DFT results

orpiment (arsenic trisulfide), uniaxial strain ∥ [001]: -3.6%, transverse dimensions constant
functional: HSE06+D3(BJ)
computed VBM–CBM gap: 2.59 eV
lab value: unstrained As2S3 (monoclinic, P21/c): band gap = 2.5 eV

Ni5Fe3 (#166)
functional: MEAM (force field)
mean atomic volume: 11.3 Å³/atom

WNbS4 (#8)
functional: LDA
electronic density of states near the Fermi level (within about 0.2 eV): 0.468 states/eV per atom

Ni5Fe4 (#139)
functional: HSE06
remark: doubtful: it relaxed to a cell whose proportions differ from the given one's by over 8%
magnetic moment per atom: 1.92 μB/atom

C8H20Cu2I2N4S4 (#2), -0.75% (010) biaxial strain
functional: rVV10
strain energy per atom: 0.077 meV/atom
mean in-plane stress (negative in compression): -0.145 GPa

cadmium metaborate (CdB2O4) (#87), under uniaxial strain of -3.6% in the [001] direction
functional: TASK
directional harmonic mean hole mass ⟨1/mh*⟩⁻¹: 1.412 mₑ

HfCaN2O8 (#147), at the lattice parameters of SrHfN2O8
functional: r2SCAN
remark: doubtful
directional harmonic mean hole mass ⟨1/mh*⟩⁻¹: 1.800 mₑ

Zr4C2NO (#2)
functional: r2SCAN
heat of formation: -1.78 eV/atom

TiTa2Si3C6 (#156), +1% (11-20) biaxial strain
functional: PET-OMat-S (machine-learned potential)
strain energy per atom: 2.953 meV/atom
mean in-plane stress (negative in compression): 3.878 GPa

CH7N7O4 (#7), at 3 gigapascals
functional: HSE06+D3
mean atomic volume: 8.1 Å³/atom
lab value: CH7N7O4 (Pc) at ambient pressure: volume = 9.59 Å³/atom (293 K, diffraction)

PdCoTi4 (#123)
functional: SOGGA
heat of formation: -0.38 eV/atom

Al6N2P3As (#156), +1% (0001) biaxial strain
functional: PBEsol
mean atomic volume: 17.5 Å³/atom

Co2KS2 (#139)
functional: HSE06
electronic density of states near the Fermi level (within about 0.2 eV): 0.136 states/eV per atom
spin polarization P close to the Fermi level: -100 %
largest on-site spin moment: 2.340 Bohr magnetons

Ca3MgIn16 (Pm)
functional: rMS-RPBEl
electronic density of states near the Fermi level (within about 0.4 eV): 0.434 states/eV per atom

tetragonal pentatungsten trisilicide
functional: MS-B86bl
electronic density of states near the Fermi level (within about 0.4 eV): 0.560 states/eV per atom

Al3CoPtRu (#99), -3% (001) biaxial strain
functional: PET-OMat-S (machine-learned potential)
mean atomic volume: 12.9 Å³/atom

Ga2CuHf (#63), at 2 gigapascals
functional: r2SCAN
electronic density of states near the Fermi level (within about 0.2 eV): 0.424 states/eV per atom

N (Immm)
functional: r²SCAN+D3(BJ)
mean atomic volume: 19.5 Å³/atom

Ga2Ti2Fe (#127)
functional: PBEsol
heat of formation: -0.35 eV/atom

C6H3F3 (#15)
functional: rVV10
remark: doubtful
directional harmonic mean hole mass ⟨1/mh*⟩⁻¹: 5.013 mₑ

NaCl-type zinc sulfide
functional: sX-LDA
computed VBM–CBM gap: 0.65 eV
lab value: ZnS (sphalerite, F-43m): band gap = 3.6 eV (at Γ)

Al2AgPd6 (#69)
functional: r2SCAN
heat of formation: -0.55 eV/atom

ordered ScP0.5Sb0.5 (#194)
functional: PET-OMat-S (machine-learned potential)
isotropic shear modulus μ (Hill approximation): 42.03 GPa
E_Hill: 106.8 GPa
c11: 109.8 GPa
c12: 46.78 GPa
c13: 64.67 GPa
c33: 137.9 GPa

TaFeGa5 (P4/mmm), -2.25% biaxial strain in the (001) plane, other dimensions held
functional: PBEsol
strain energy per atom: 15.54 meV/atom
mean in-plane stress (negative in compression): -7.521 GPa